Within Tersoff (force field), wurtzite SiC (starting prototype: wurtzite) is found to have a volume of 10.1 Å³/atom. When it is measured, the volume is 10.34 Å³/atom (diffraction).